First-principles data

Q: What does HSE06 give for TiAlO3 (R-3) (+1.5% biaxial strain in the (0001) plane)?
A: The largest spin moment on one atom is 0.863 μB.

Q: What does PBEsol give for Ca5MnSe6 (C2/m)?
A: The largest spin moment on one atom is 4.230 μB.

Task: estimate the HSE06+D3(BJ) result for HfVSn2S8 (P3m1) (biaxially strained by +1% in the (0001) plane).
Answer: largest spin moment on one atom 1.216 μB

Task: estimate the HSE06 result for CsGdO2 (P6_3/mmc) (biaxially strained by +3% in the (0001) plane).
Answer: largest spin moment on one atom 6.846 μB

Task: estimate the optB88-vdW result for MnGe2SeTe2 (Immm) (remark: not the ground state).
Answer: largest spin moment on one atom 4.358 μB

Task: estimate the PBEsol result for Eu3SnZnTe5 (R3m) (under biaxial strain of +3% in the (0001) plane, other dimensions fixed).
Answer: largest spin moment on one atom 6.870 μB, energy relative to the unstrained cell 14.57 meV/atom and mean in-plane stress, positive in tension 2.380 GPa

Q: What does B1WC give for MgMnW2O8 (P2) (spins up-up-down)?
A: The largest spin moment on one atom is 4.447 μB and the energy relative to the parallel start is -6.567 meV per Mn atom.

Q: What does HSE06 give for C10H24N2NiO6 (C2) (at 2 GPa)?
A: The largest spin moment on one atom is 1.735 μB.

Task: estimate the LDA result for α-O (C2/m) (+2% uniaxial strain along [010], other dimensions held).
Answer: largest spin moment on one atom 1.000 μB

Q: What does r2SCAN give for MnMoIr6 (P-6m2) (parallel spin alignment)?
A: The largest spin moment on one atom is 3.612 μB.

Task: estimate the r2SCAN result for NpNi2Si2 (I4/mmm) (biaxially strained by +2.25% in the (110) plane) (remark: doubtful: the result may have an error that comes from the set-up or the analysis).
Answer: largest spin moment on one atom 3.551 μB

Q: What does LMBJ give for CuAs2O6 (P-1) (uniaxially strained by -0.8% along [010])?
A: The largest spin moment on one atom is 0.811 μB.

When Gd2Ti2O7 (pyrochlore, Fd-3m) is measured, the ordered moment is 7 μB (polycrystal, for Gd, 0.8 K, on the ordered three quarters of Gd spins, intermediate phase, 160Gd-enriched, polarised neutron diffraction).
Q: What does PBEsol give for gadolinium titanate (C2/m)?
A: The largest spin moment on one atom is 6.775 μB.

In experiments on unstrained MnGeO3 (R-3), the ordered moment is 4.6 μB (for Mn, 4.2 K, time-of-flight neutron powder diffraction).
Task: estimate the r2SCAN+rVV10 result for manganese metagermanate ilmenite (biaxially strained by -1% in the (0001) plane).
Answer: largest spin moment on one atom 4.497 μB

Task: estimate the r2SCAN result for Pb4MnSe2Te3 (I4mm) (biaxially strained by -1.2% in the (001) plane) (remark: not the ground state).
Answer: largest spin moment on one atom 4.587 μB, energy relative to the unstrained cell 3.442 meV/atom and mean in-plane stress, positive in tension -1.524 GPa

Experimentally, MnTe (NiAs type, P63/mmc) has an ordered moment of 5 μB (for Mn).
Task: estimate the r2SCAN+rVV10 result for manganese telluride (R-3m).
Answer: largest spin moment on one atom 4.308 μB

Q: What does SOGGA give for ordered PbMnS0.5Te1.5 (C2/m) (remark: not the ground state)?
A: The largest spin moment on one atom is 4.329 μB.

In the lab, Ba2MnMoO6 (Fm-3m) shows an ordered moment of 3.87 μB (for Mn, 1.5 K, neutron powder diffraction).
Q: What does HSEsol give for double perovskite Ba2MnMoO6?
A: The largest spin moment on one atom is 4.530 μB.

Task: estimate the HSE06 result for BaCrPO6 (P312) (cell parameters taken from BaMoPO6).
Answer: largest spin moment on one atom 1.368 μB

Q: What does HSE06 give for BaLaNiAsO6 (Cm)?
A: The largest spin moment on one atom is 1.731 μB.

Q: What does WC give for Ca2MnO3 (Immm) (uniaxially strained by +1.2% along [010])?
A: The largest spin moment on one atom is 4.506 μB.

Task: estimate the r2SCANh result for LiLu2FeO6 (R-3) (spins parallel).
Answer: largest spin moment on one atom 2.557 μB

Task: estimate the HSE06 result for BaIrSiO6 (P312) (+2.25% shear deformation between [0001] and [11-20]).
Answer: largest spin moment on one atom 1.582 μB

Task: estimate the PBEsol result for plutonium(III) oxysulfide (P-3m1) (uniaxial [0001] strain of +2.4%, laterally clamped).
Answer: largest spin moment on one atom 4.220 μB, energy relative to the unstrained cell 5.470 meV/atom and uniaxial stress, positive in tension 4.327 GPa

Task: estimate the r2SCAN result for vanadium monotelluride (Cmcm) (uniaxially strained by -1.2% along [100]).
Answer: largest spin moment on one atom 2.296 μB

Task: estimate the r2SCAN result for nickel pyrovanadate (C2/c) (remark: not the ground state).
Answer: largest spin moment on one atom 1.636 μB

Task: estimate the r2SCAN result for Hf3VO8 (P-4m2).
Answer: largest spin moment on one atom 1.110 μB

As measured, unstrained Rb2FeF5 (Pnma) has an ordered moment of 3.4 μB (for Fe, extrapolated to low temperature, non-collinear, neutron diffraction).
Q: What does LDA+U give for Rb2FeF5 (P4/mmm) (uniaxially strained by +1.5% along [001])?
A: The largest spin moment on one atom is 4.290 μB.

Task: estimate the HSE06 result for MnSnCl6 (P312) (remark: not the ground state).
Answer: largest spin moment on one atom 4.543 μB

Q: What does HSE06 give for Sc3FeS6 (R-3) (FM state)?
A: The largest spin moment on one atom is 2.329 μB.

Task: estimate the MS0 result for W3VSe8 (P-6m2) (under biaxial strain of +1.6% in the (10-10) plane, other dimensions fixed).
Answer: largest spin moment on one atom 1.148 μB

Task: estimate the vdW-DF-cx result for TiMn2Pt (P4/mmm) (AFM ↑↓↑↓).
Answer: largest spin moment on one atom 2.063 μB and energy relative to the parallel start 2.816 meV per Mn atom